Computed values

compound, symmetry, measured, theory, cell volume per atom [Å³/atom]
brown phase BaNd2CuO5, -, volume 14.49 Å³/atom (diffraction), r2SCAN, 14.6
orthorhombic SrNiC2, "Amm2, orthorhombic", -, r2SCAN, 14.0
monoclinic Mg(BF4)F, "C2/c, monoclinic", -, r2SCAN, 11.6
triclinic AuSiF6, "P-1, triclinic", -, r²SCAN+rVV10, 12.0
weberite-type Na2NiGaF7, -, -, r²SCAN+U, 12.2
monoclinic Zn2HfO4, "C2/m, monoclinic", -, r2SCAN, 12.7
SnB4S7, Pmn21, -, r2SCAN, 16.3
rhombohedral Ag3AsO4, "R3c, rhombohedral", Ag3AsO4 (P-43n): volume 14.31 Å³/atom (diffraction), r2SCAN, 14.5